| formula | space group | expt. | functional | remark | V/N [Å³ per atom] |
|---|---|---|---|---|---|
| I1 Mg1 Sb1 Se2 | No. 12 | - | hybrid DFT (HSE06) | - | 28.3 |
| MnRuCoSi | F-43m | - | MACE-MPA-0 (machine-learned potential) | - | 12.2 |
| Pb1 Sr4 Te5 | No. 139 | - | hybrid DFT (HSE06) | - | 37.0 |
| Al1 Au2 B4 Si1 V8 | No. 44 | - | r2SCAN+D3(BJ) | - | 12.2 |
| SrGa6 | P4/nbm | - | SevenNet-l3i5 (machine-learned potential) | - | 21.1 |
| Cu4 Se3 Si2 Te3 | No. 1 | - | DFT (r2SCAN) | - | 23.3 |
| Ag4 Sc5 Si1 | No. 123 | - | DFT (r2SCAN) | - | 19.5 |
| Au4 Mn2 Pd3 | No. 12 | - | HSE03 | not the ground state | 16.4 |
| Zr4InSiC2 | P-6m2 | - | DFT (PBEsol) | - | 16.8 |
| Co3 Ga1 Sc2 | No. 194 | - | DFT (PBEsol) | doubtful: it relaxed to a cell whose proportions differ from the given one's by over 8% | 13.6 |
| As1 Nb1 P1 Ta1 | No. 8 | - | DFT (PBEsol) | - | 16.3 |
| Ag1 Au1 In2 Te8 | No. 2 | - | hybrid DFT (HSE06) | - | 30.8 |
| Pd3Se | Cmcm | - | DFT (r2SCAN) | - | 16.7 |
| N1 Nb1 Ru1 | No. 129 | - | hybrid DFT (HSE06) | - | 11.8 |
| Bi2 Se2 Te1 | No. 12 | Bi2 Se2 Te1 (R-3m): volume 29.43 Å³/atom (diffraction) | HSE06+D3 | - | 31.0 |
| Ge5SiC2 | Pm | - | PET-OMat-S (machine-learned potential) | - | 17.6 |
| Cl6 K1 Tc1 | No. 166 | - | DFT (PBEsol) | - | 25.1 |
| MnCo3Ni6 | P21/m | - | DFT (r2SCAN) | - | 10.9 |
| orthorhombic LaYO3 | Pnma | - | MACE-MPA-0 (machine-learned potential) | - | 15.5 |
| Ba1 Cu2 Hf1 Se4 | No. 23 | - | DFT (r2SCAN) | - | 27.2 |
| Au1 In2 La6 | No. 189 | - | DFT (r2SCAN) | - | 32.4 |
| La3PdPtGe4 | Cm | - | DFT (r2SCAN) | - | 23.3 |
| P1 Sb3 Sr4 Zn2 | No. 8 | - | hybrid DFT (HSE06) | - | 30.4 |
| Cu3 La4 Pt1 | No. 25 | - | HISS+SOC | - | 26.0 |
| Ga1 Te1 | No. 166 | Ga1 Te1 (C2/m): volume 29.94 Å³/atom (diffraction) | DFT (LDA) | - | 29.3 |
| KHfBr3 | P63/mmc | - | MACE-MPA-0 (machine-learned potential) | - | 32.1 |
| Ni1 Sc3 Zn2 | No. 123 | - | DFT (PBEsol) | - | 17.0 |
| Co3NiCu4 | Fmm2 | - | PET-OMat-S (machine-learned potential) | - | 11.4 |
| Au1 Cu1 Si1 | No. 216 | - | DFT (r2SCAN) | - | 15.8 |
| ScInS2 | P63/mmc | - | hybrid DFT (HSE06) | - | 22.6 |
| Bi1 I1 Sr2 | No. 166 | - | DFT (r2SCAN) | - | 41.4 |
| In2Ga3P3S3 | Pmm2 | - | vdW-DF | - | 25.3 |